Formula	Symmetry	System	expt.	Theory	Calculated band gap [eV]
Cs2CaZn2Se3S	Cm	on the lattice of Cs2SrZn2Se3S	-	r2SCAN+rVV10	2.4
Au5 Cr1	Cmmm, No. 65	-0.75% biaxial strain parallel to (001)	-	HSEsol	0.0
Ag2 Ba2 S5 Se1 Y2	Cm, No. 8	at the lattice parameters of Ba₂La₂Ag₂SeS₅	-	rev-vdW-DF2	1.2
Ga1 In1 Se2 Te1	Cm, No. 8	-2.25% biaxial strain parallel to (001)	-	LDA	0.0
lead hafnate (PbHfO₃)	Cm, No. 8	-	PbHfO3 (perovskite, Pbam): band gap 3.4 eV (optical measurement)	evGW0@r2SCAN	3.5
Au1 K5 O2 Se1	P4/mmm, No. 123	-	-	HSE03+SOC	2.2
F6 Li1 Ru1	P312, No. 149	+3% biaxial strain parallel to (112̄0)	-	QSGW	6.8
Bi1 La1 O6 Zr1	P312, No. 149	-	-	PBEsol	1.9
C1 Ge1	I2₁2₁2₁, No. 24	-	-	r2SCAN	0.0
Ag2 S1 Sn1 Te2	Cmc2₁, No. 36	-	-	HISS	1.0
As3 B4 Ga1 P1 Sb1	P1, No. 1	[100] axis strained by -2.4%, remaining dimensions unchanged	-	HSE06	1.4
Ca1 Mo1 Se4	I4₁/a, No. 88	-	-	MN12-SX	0.9
TlCoF6	R-3	-	-	AM05	0.0
Ge1 Mg1 Pb3 Te5	R3m, No. 160	at the lattice parameters of Pb₃MgSnTe₅	-	HSE06	1.1
In1 Lu1 Se2	R3m, No. 160	-0.5% biaxial strain parallel to (0001)	-	r2SCAN	0.7
Ba1 Ca2 Ge2 Sr1	Pmn2₁, No. 31	-	-	HSE06	0.8